1. zinc-blende BP, temperature: 300: Boltzmann equation in PET-MAD, on a structure that the potential relaxed and DFT didn't off-diagonal share of the lattice thermal conductivity at room temperature in an MLIP-based BTE calculation 0.22 %, τ_4ph⁻¹/τ_tot⁻¹ for heat-carrying phonons at room temperature (machine-learned potential, Boltzmann equation) 2.1 %, phonon mean free path at 50% cumulative lattice thermal conductivity at room temperature (BTE, machine-learning potential) 554.3 nm, BTE-calculated a-axis lattice thermal conductivity κ_L at room temperature using a machine learning potential (MLP) 451.84 W m⁻¹ K⁻¹, lattice contribution to the thermal conductivity along b at room temperature (Boltzmann transport, ML interatomic potential) 451.84 W m⁻¹ K⁻¹, κ_L along c at room temperature (MLIP-BTE) 451.84 W m⁻¹ K⁻¹; vs measured: thermal conductivity 350 W/(m K) (300 K)
2. wolframite InTaO4 (P2/c): Boltzmann equation in r2SCAN off-diagonal fraction κ_OD/κ_L at room temperature (BTE, r2SCAN) 2.60 %, ratio of maximum to minimum directional lattice thermal conductivity at room temperature from the Boltzmann transport equation with the r2SCAN functional 1.68, κ_lat along the lowest-conductivity axis (T = 300 K, BTE, r²SCAN) 9.53 W m⁻¹ K⁻¹, r2SCAN BTE mode-averaged phonon linewidth normalized by frequency at room temperature 1.42 %, BTE-calculated mean phonon thermal conductivity κ_ph at room temperature using the r²SCAN functional 12.75 W m⁻¹ K⁻¹
3. Mg2InSbN4 (#31): hybrid DFT (HSE06) calculated VBM–CBM gap 2.3 eV
4. ordered SnTe0.25S0.75 (#6), temperature: 600, bands: hse06, doping: 19: Boltzmann transport at a constant relaxation time (r2SCAN's bands fitted to HSE06's, with spin-orbit coupling) S (p = 10¹⁹ cm⁻³, T = 600 K, constant τ) 323 uV/K, conductivity mass of holes (p = 10¹⁹ cm⁻³, T = 600 K) 0.41 m_0, Fermi surface complexity factor at a hole concentration of 10¹⁹ cm⁻³ and 600 K 1.8, p-type power factor maximised over carrier concentration at 600 K for a 10 fs scattering time 11.7 μW/(cm K²), peak thermoelectric power factor (PF) for holes along the most favourable axis at 600 K with a constant relaxation time of 10 fs 25.1 μW/(cm K²), best-to-worst-axis S²σ ratio at 600 K, at the hole concentration that maximizes the best-axis S²σ 70.7
5. ordered Cd0.8Zn0.2Se (#160): DFT (r2SCAN) modulus of rigidity (G) 17 GPa, modulus of elasticity in tension 45 GPa
6. copper indium selenide CuIn2Se4 (#82), (101)-oriented surface: r2SCAN+rVV10 surface energy γ 0.5 J m⁻²
7. Mn2Co3Al intermetallic (#164), (10-12)-oriented surface: DFT (r2SCAN) surface energy γ 2.3 J m⁻²
8. C15b Laves phase CaMgNi4: DFT (r2SCAN) compression modulus 117 GPa
9. niobium boride Nb3B2 (#127), (210)-oriented surface: DFT (r2SCAN) surface energy γ 3.3 J m⁻²
10. Sc4MgAg3 intermetallic (#47): DFT (r2SCAN) ρ 5.32 g/cm^3, energy relative to competing phases 10 meV atom⁻¹, cohesive energy (E_coh) 3.51 eV atom⁻¹, N(E_F) 0.79 per eV per atom
11. CaCd2S3 (Imm2), temperature: 300, mass of: Ca, mass: 24.3: Boltzmann equation in r2SCAN+rVV10, with Ca's mass set to 24.3 average lattice thermal conductivity at room temperature (BTE, r2SCAN) with the atomic mass of one element changed 3.97 W m⁻¹ K⁻¹, largest principal value of the r2SCAN BTE lattice thermal conductivity tensor at room temperature with the mass of one element artificially altered 5.78 W m⁻¹ K⁻¹, smallest principal component of the lattice thermal conductivity tensor at room temperature from the Boltzmann transport equation with r²SCAN and a modified mass for one element 2.97 W m⁻¹ K⁻¹, lattice thermal conductivity anisotropy κ_max/κ_min at room temperature with one element's mass changed (BTE, r2SCAN) 1.95, κ_lat (avg., isotopically pure, 300 K, r2SCAN-BTE, mass of one element modified) 4.03 W m⁻¹ K⁻¹, r²SCAN BTE mode-averaged phonon linewidth normalized by frequency at room temperature with mass substitution on one element 1.74 %
12. strontium scandium selenide SrSc2Se4 (#227): PBEsol, with the gap widened to HSE06's ion-clamped dielectric constant (E_g increased to the HSE06 value) 5.7, static relative permittivity ε_r with the bandgap opened to match HSE06 18.3
13. neodymium iron germanide NdFe2Ge2 (#139), (105)-oriented surface: DFT (r2SCAN) workfunction 3.6 eV
14. scandium magnesium nitride Sc2MgN (#194): DFT (r2SCAN) formation energy from the elements -1.1 eV atom⁻¹
15. calcium ruthenium oxide CaRuO4 (#2): DFT (r2SCAN) formation energy from the elements -1.8 eV atom⁻¹
16. In4GeS4 (#205): DFT (r2SCAN) compression modulus 33 GPa
17. KSi2O3N (#182): DFT (r2SCAN) formation energy from the elements -2.4 eV atom⁻¹
18. Ba2Au17 (R-3m): DFT (r2SCAN) modulus of rigidity (G) 21 GPa, modulus of elasticity in tension 58 GPa
19. SrTl7 (Fm-3m): DFT (r2SCAN) ρ 10.44 g/cm^3, energy relative to competing phases 29 meV atom⁻¹, cohesive energy (E_coh) 2.19 eV atom⁻¹, N(E_F) 0.57 per eV per atom
20. sodium manganese chloride NaMnCl4 (#13), temperature: 300: Boltzmann equation in r2SCAN+rVV10 (remark: without scattering by spins) BTE-calculated mean phonon thermal conductivity κ_ph at room temperature using the r²SCAN functional 0.84 W m⁻¹ K⁻¹, κ_lat along the lowest-conductivity axis (T = 300 K, BTE, r²SCAN) 0.66 W m⁻¹ K⁻¹, maximum-to-minimum directional phonon thermal conductivity ratio at room temperature from vdW-corrected r²SCAN 1.74
21. calcium cadmium zinc selenide CaCdZn2Se4 (#82), (110)-oriented surface: r2SCAN+rVV10 surface energy γ 0.5 J m⁻²
22. strontium indium arsenide SrIn2As2 (#194): DFT (r2SCAN) ρ 5.44 g/cm^3, energy relative to competing phases -62 meV atom⁻¹, cohesive energy (E_coh) 3.27 eV atom⁻¹, N(E_F) 0.00 per eV per atom
23. YCu4In (F-43m): DFT (r2SCAN) formation energy from the elements -0.3 eV atom⁻¹
24. scandium gallium oxide Sc3GaO6 (#148): hybrid DFT (HSE06) lattice contribution to the a-axis thermal conductivity at room temperature (HSE06 + BTE) 12.65 W m⁻¹ K⁻¹, κ_L along b at room temperature (BTE, HSE06) 12.65 W m⁻¹ K⁻¹, lattice part of the thermal conductivity parallel to c at room temperature (Boltzmann transport theory, HSE06 hybrid DFT) 11.68 W m⁻¹ K⁻¹, cutoff MFP giving half of the total lattice thermal conductivity at room temperature by the BTE with the HSE06 hybrid functional 61.0 nm, κ_L,avg (300 K, isotopically pure, BTE, HSE06) 12.36 W m⁻¹ K⁻¹, proportion of heat-carrying phonon scattering due to 4-phonon interactions at room temperature (Peierls-Boltzmann equation, HSE06 hybrid functional) 3.0 %